First-principles data

Q: What does DFT-LDA give for ordered NiGe₀.₅Si₀.₅ (space group Pmc2₁, orthorhombic) (+1.5% biaxial strain in the (001) plane)?
A: The longest distance from Ni to its first shell of neighbours is 2.767 Å and the strain normal to the (001) plane is -1.285 %.

Q: What does DFT (PBE) give for MoN (space group P6₃/mmc, hexagonal) (+3% biaxial strain in the (0001) plane)?
A: The lattice constant a is 2.944 Å, the lattice constant c is 11.21 Å, the density is 8.683 g/cm³, the mean distance to the nearest neighbour is 2.189 Å, the shortest distance from Mo to its first shell of neighbours is 2.175 Å and the longest distance from Mo to its first shell of neighbours is 2.230 Å.
Experiment gives unstrained MoN (hexagonal) a density of 9.2 g/cm³ (298 K).

Task: estimate the SCAN result for H₂Mg₂O₅Si (space group Imm2, orthorhombic).
Answer: hole mass (harmonic mean over directions) 6.641 m_e

Task: estimate the r2SCAN meta-GGA result for HfTiO4 (space group Pc) (-2.4% biaxial strain in the (001) plane).
Answer: calculated band gap 3.44 eV
Experimentally, HfTiO4 (orthorhombic, Pbcn) has an optical gap of 3.42 eV (film, annealed, indirect allowed transition, XPS Hf:Ti 0.38:0.62, optical absorption).

Task: estimate the PW91 result for a 2D sheet of BiInNb₂S₄Se₄.
Answer: electron affinity 5.37 eV

Q: What does DFT (PBEsol) give for SnSi2CGe2 (space group I-4m2) (remark: without LO-TO splitting)?
A: The highest zone-center phonon frequency is 513 cm-1.

Q: What does DFT (PBEsol) give for Ag3CdNiSe4 (space group P-43m) (spins alternating (001) planes) (remark: doubtful: it includes the strain energy of another functional's geometry)?
A: The energy relative to the ferromagnetic start is -0.86 meV per Ni atom.

Task: estimate the DFT-LDA result for ScGaN2 (space group P3m1) (on the lattice of InGaN2).
Answer: bulk modulus 141 GPa

Task: estimate the DFT (PBE) result for ordered MgSn₀.₅Si₀.₅O₃ (space group R3, rhombohedral).
Answer: calculated smallest direct gap 3.471 eV

Q: What does DFT (PBE) give for Cd₉Lu₂Sc (space group P3̄m1, trigonal) (on the lattice of Lu2ScIn9)?
A: The mean distance to the nearest neighbour is 3.216 Å and the mean distance from the Cd site to its 12 nearest neighbours is 3.247 Å.

Q: What does DFT (PBEsol) give for As₂CoLi₂Mn (space group P4̄m2, tetragonal) (-2.4% biaxial strain in the (001) plane)?
A: The density of states within about 0.2 eV of the Fermi level is 0.576 states/eV per atom, the spin polarisation near the Fermi level is -2.89 % and the largest spin moment on one atom is 2.477 μB.

Task: estimate the DFT-LDA result for Hf₄Ta₃ (space group Imm2, orthorhombic) (at 12 GPa).
Answer: density of states within about 0.2 eV of the Fermi level 1.175 states/eV per atom

Task: estimate the mBJ result for cubic CaO₃Zr (at 2.5 GPa).
Answer: calculated band gap 4.36 eV

Task: estimate the rSCAN result for BLi₆Si₂ (space group P6̄2m, hexagonal) (remark: doubtful).
Answer: density of states within about 0.2 eV of the Fermi level 0.260 states/eV per atom

Task: estimate the HSE06@PBE result for BiHf₂LiO₆ (space group Fm3̄m, cubic).
Answer: calculated band gap 2.46 eV

Q: What does r²SCAN+rVV10 give for CSi (space group P3m1, trigonal)?
A: The density of states within about 0.2 eV of the Fermi level is 0.157 states/eV per atom.

Q: What does DFT (PBE) give for ordered Ta₀.₅Nb₀.₅WMo (space group Amm2, orthorhombic) (+0.8% biaxial strain in the (100) plane)?
A: The density of states within about 0.2 eV of the Fermi level is 0.483 states/eV per atom.

Q: What does GFN1-xTB (tight binding) give for a 2D sheet of SSeTi (-2.4% biaxial strain in its plane)?
A: The energy relative to the unstrained cell is 6.386 meV/atom and the mean in-plane stress, positive in tension is -1.195 N/m.

Task: estimate the DFT (PBE) result for C₂FeSiV₄ (space group I4/mcm, tetragonal).
Answer: largest spin moment on one atom 1.620 μB

Task: estimate the DFT (PBE) result for ZrCoBi (space group F-43m) (+3% biaxial strain in the (110) plane).
Answer: hole mass (harmonic mean over directions) 0.380 m_e, energy relative to the unstrained cell 21.83 meV/atom and mean in-plane stress, positive in tension 5.590 GPa

Task: estimate the GLLB-SC result for Si3GeO8 (space group Pmmm) (+0.5% uniaxial strain along [100]).
Answer: hole mass (harmonic mean over directions) 1.687 m_e

Task: estimate the PET-OMAD-S (machine-learned potential) result for MoP₂ (space group C2/m, monoclinic) (+3% biaxial strain in the (001) plane).
Answer: energy relative to the unstrained cell 24.02 meV/atom and mean in-plane stress, positive in tension 8.454 GPa

Q: What does DFT (PBEsol) give for AgAuCl₂ (space group R3̄m, rhombohedral)?
A: The formation energy is -0.09 eV/atom.

Q: What does r2SCAN meta-GGA give for ZrPtP2Cl2 (space group P2/m)?
A: The volume is 20.8 Å³/atom.

Task: estimate the DFT-LDA result for Ti₅Zr (space group P6̄m2, hexagonal) (+3% uniaxial strain along [11-20]).
Answer: density of states within about 0.2 eV of the Fermi level 1.128 states/eV per atom

Q: What does mBJ give for HfSiS (space group P4/nmm) (remark: doubtful: the gap is so narrow that the bands may be crossed or inverted)?
A: The calculated band gap is 0.14 eV.
When HfSiS (P4/nmm) is measured, the band gap is 0 eV (PbFCl-type tetragonal, metallic, no gap).

Q: What does SevenNet-l3i5 (machine-learned potential) give for CoNiSi4 (space group C2/m) (-0.8% biaxial strain in the (001) plane)?
A: The volume is 12.9 Å³/atom.

Task: estimate the PET-MAD-S 1.6 (machine-learned potential) result for ordered Ga₀.₅Al₀.₅N (space group R3m, rhombohedral) (+2% biaxial strain in the (11-20) plane).
Answer: energy relative to the unstrained cell 11.89 meV/atom and mean in-plane stress, positive in tension 8.526 GPa

Task: estimate the PET-OMAD-S (machine-learned potential) result for As₂I₂NbSb (space group Imm2, orthorhombic).
Answer: formation energy -0.18 eV/atom

Task: estimate the PET-OMAD-S (machine-learned potential) result for ordered Hf₀.₅Ti₀.₅NbSi₂ (space group Pm, monoclinic).
Answer: volume 15.3 Å³/atom

Task: estimate the r2SCAN meta-GGA result for Al₄Mn₂NiZn (space group Pmmm, orthorhombic).
Answer: density of states within about 0.2 eV of the Fermi level 0.384 states/eV per atom, spin polarisation near the Fermi level -9.38 % and largest spin moment on one atom 3.018 μB

Q: What does DFT-LDA give for NbPt₂Si₃ (space group Pmc2₁, orthorhombic)?
A: The formation energy is -0.73 eV/atom.